Calculated properties

rhombohedral Ag3GeF7 [R3m, rhombohedral], -3% axial strain in the [11-20] direction by DFT-PBEsol → unit cell dimension c 9.931 Å, ρ_calc 6.202 g cm⁻³, mean NN distance 2.046 Å, shortest center-to-vertex distance in the Ag coordination polyhedron 2.368 Å, longest center-to-vertex distance in the Ag coordination polyhedron 2.717 Å, average lateral strain 1.359 %
rhombohedral Sc4ZnAs4S [R3m, rhombohedral], -0.5% axial strain in the [11-20] direction by DFT-r2SCAN → unit cell dimension c 52.45 Å, ρ_calc 3.588 g cm⁻³, mean NN distance 2.541 Å, shortest center-to-vertex distance in the As coordination polyhedron 2.398 Å, longest center-to-vertex distance in the As coordination polyhedron 2.658 Å, average lateral strain 0.189 %
tetragonal YLa2O2 [I4/mmm, tetragonal], +2.4% axial strain in the [100] direction by DFT-r2SCAN → unit cell dimension c 17.83 Å, ρ_calc 4.440 g cm⁻³, mean NN distance 2.692 Å, shortest center-to-vertex distance in the Y coordination polyhedron 4.031 Å, longest center-to-vertex distance in the Y coordination polyhedron 4.354 Å, average lateral strain -0.587 %
V4Co5Sb5 [I-4], +1% biaxial strain in the (100) plane by DFT-r2SCAN → unit cell dimension c 5.805 Å, ρ_calc 7.759 g cm⁻³, mean NN distance 2.405 Å, shortest center-to-vertex distance in the V coordination polyhedron 2.347 Å, longest center-to-vertex distance in the V coordination polyhedron 2.518 Å, strain perpendicular to the (100) plane -0.790 %
Nb2GaC MAX phase [P63/mmc], +2.4% uniaxial strain along [11-20] by DFT-r2SCAN → unit cell dimension c 13.42 Å, ρ_calc 7.607 g cm⁻³, mean NN distance 2.337 Å, shortest center-to-vertex distance in the C coordination polyhedron 2.177 Å, longest center-to-vertex distance in the C coordination polyhedron 2.202 Å, average lateral strain -0.644 % [measured: unstrained Nb2GaC (P63/mmc): a = 3.13, c = 13.56 Å (powder), density 7.73 g/cm³]
Co4Sn [R-3m] by DFT-PBEsol (remark: doubtful) → unit cell dimension c 29.30 Å
Ga4Al3P6As [R3m], -1% biaxial strain in the (10-10) plane by DFT-r2SCAN → unit cell dimension c 65.89 Å, ρ_calc 3.611 g cm⁻³, mean NN distance 2.352 Å, shortest center-to-vertex distance in the As coordination polyhedron 2.395 Å, longest center-to-vertex distance in the As coordination polyhedron 2.431 Å, strain perpendicular to the (10-10) plane 0.603 %
rhombohedral YbOCl [R-3m, rhombohedral], -1% axial strain in the [11-20] direction by HSE06+D3 → unit cell dimension c 28.01 Å, ρ_calc 6.838 g cm⁻³, mean NN distance 2.367 Å, shortest center-to-vertex distance in the Cl coordination polyhedron 2.720 Å, longest center-to-vertex distance in the Cl coordination polyhedron 2.738 Å, average lateral strain 0.359 % [measured: unstrained YbOCl (R-3m): a = 3.723, c = 27.78 Å (powder X-ray diffraction)]
Sc3InAlN5 [R3m], +0.75% biaxial strain in the (10-10) plane by DFT-r2SCAN → unit cell dimension c 38.65 Å, ρ_calc 5.144 g cm⁻³, mean NN distance 2.204 Å, shortest center-to-vertex distance in the In coordination polyhedron 2.289 Å, longest center-to-vertex distance in the In coordination polyhedron 2.308 Å, strain perpendicular to the (10-10) plane -0.437 %
tetragonal BiY2O2 [I4/mmm, tetragonal], +2.4% axial strain in the [100] direction by DFT-r2SCAN → unit cell dimension c 13.46 Å, ρ_calc 6.849 g cm⁻³, mean NN distance 2.481 Å, shortest center-to-vertex distance in the O coordination polyhedron 2.210 Å, longest center-to-vertex distance in the O coordination polyhedron 2.248 Å, average lateral strain -0.900 % [measured: unstrained BiY2O2 (ThCr2Si2 type, I4/mmm): a = 3.873, c = 13.264 Å (polycrystal, nominal O content x = 1.6, excess interstitial O, powder XRD Rietveld)]
rhombohedral HgCdS2 [R3m, rhombohedral], (10-10) in-plane biaxial strain of +1.5% by DFT-HSE06 → unit cell dimension c 20.73 Å, ρ_calc 6.003 g cm⁻³, mean NN distance 2.564 Å, shortest center-to-vertex distance in the S coordination polyhedron 2.556 Å, longest center-to-vertex distance in the S coordination polyhedron 2.576 Å, strain perpendicular to the (10-10) plane -1.583 %
tetragonal Zn2Cu4MnMg [P4/mmm, tetragonal], (100) in-plane biaxial strain of +3% by DFT-r2SCAN → unit cell dimension c 6.260 Å, ρ_calc 7.037 g cm⁻³, mean NN distance 2.554 Å, shortest center-to-vertex distance in the Mn coordination polyhedron 2.554 Å, longest center-to-vertex distance in the Mn coordination polyhedron 2.612 Å